cristobalite-type BPO4 (at 8 GPa) was studied in PET-OMAD-S (machine-learned potential), where its bulk modulus B equals 88 GPa. Measurements on BPO4 (I-4) find a bulk modulus of 56 GPa (powder, high-pressure X-ray diffraction).
TiVS2Te2 (space group P-6m2) was studied in rVV10, where its bulk modulus B equals 41 GPa.